Compound; Theory; Cell volume per atom [Å^3/atom]; observed
rhombohedral Bi₂Se₃; r2SCAN+D3(BJ); 29; volume 28.38 Å³/atom (diffraction)